cubic Al2RuFe [Fm-3m, No. 225], non-spin-polarized by r2SCAN meta-GGA -> cell volume per atom 12 Å³ per atom
trigonal Zn2FeC6N6 [P-31m, No. 162] by r²SCAN+rVV10 -> cell volume per atom 13 Å³ per atom
orthorhombic UTh2Te6 [Immm, No. 71] by GGA-PBE -> cell volume per atom 33 Å³ per atom
NiSe4S2Br2 [P-1] by r²SCAN+rVV10 -> cell volume per atom 25 Å³ per atom
tetragonal ordered K0.2Li0.8I [I-4, No. 82] by r2SCAN meta-GGA -> cell volume per atom 37 Å³ per atom
cubic WB6 [Pm-3m, No. 221] by r2SCAN meta-GGA -> cell volume per atom 10 Å³ per atom
orthorhombic NO3Cl [Cmc21, No. 36] by r²SCAN+D4 -> cell volume per atom 16 Å³ per atom
monoclinic FeCoRb2O4 [Pc, No. 7] by r²SCAN+U -> cell volume per atom 17 Å³ per atom
orthorhombic LiBO2 [Cmc21, No. 36] by r2SCAN meta-GGA -> cell volume per atom 9 Å³ per atom; vs measured: LiBO2 (P21/c): volume 9.26 Å³/atom (diffraction)
orthorhombic Co4MnY [Cmmm, No. 65] by r2SCAN meta-GGA -> cell volume per atom 14 Å³ per atom
tetragonal Be3MgSe4 [I-42m, No. 121] by r²SCANh -> cell volume per atom 19 Å³ per atom
orthorhombic GaMgBa [Pnma, No. 62] by GGA-PBE -> cell volume per atom 30 Å³ per atom
LiNbO3-type ScFeO3 by r²SCAN+U -> cell volume per atom 11 Å³ per atom
tetragonal Os4EuB4 [P42/n, No. 86] by GGA-PBE -> cell volume per atom 13 Å³ per atom
orthorhombic CrTl2Cl4 [Cmce, No. 64] by r²SCAN+rVV10 -> cell volume per atom 27 Å³ per atom
cubic CrNaCs2Cl6 [Fm-3m, No. 225] by r²SCAN+rVV10 -> cell volume per atom 27 Å³ per atom
AgCr2S4 [R3m] by r2SCAN meta-GGA -> cell volume per atom 18 Å³ per atom
trigonal InAgTe2 [P-3m1, No. 164] by r2SCAN meta-GGA -> cell volume per atom 28 Å³ per atom; vs measured: InAgTe2 (I-42d): volume 33.02 Å³/atom (diffraction)
hexagonal ordered Cs0.5Na0.5NiH3 [P63/mmc, No. 194] by r2SCAN meta-GGA -> cell volume per atom 11 Å³ per atom
trigonal TiS2 [P-3m1, No. 164] by GGA-PBE -> cell volume per atom 22 Å³ per atom; vs measured: volume 18.96 Å³/atom (diffraction)
rhombohedral Li14Si5 [R3m, No. 160] by GGA-PBE -> cell volume per atom 14 Å³ per atom
antiperovskite InNd3N [Pm-3m, No. 221] by GGA-PBE -> cell volume per atom 26 Å³ per atom; vs measured: volume 24.70 Å³/atom (diffraction)
hexagonal IrTlS2 [P63/mmc, No. 194] by r²SCAN+rVV10 -> cell volume per atom 20 Å³ per atom
tetragonal AuSr2NaO4 [P4/mmm, No. 123] by r2SCAN meta-GGA -> cell volume per atom 15 Å³ per atom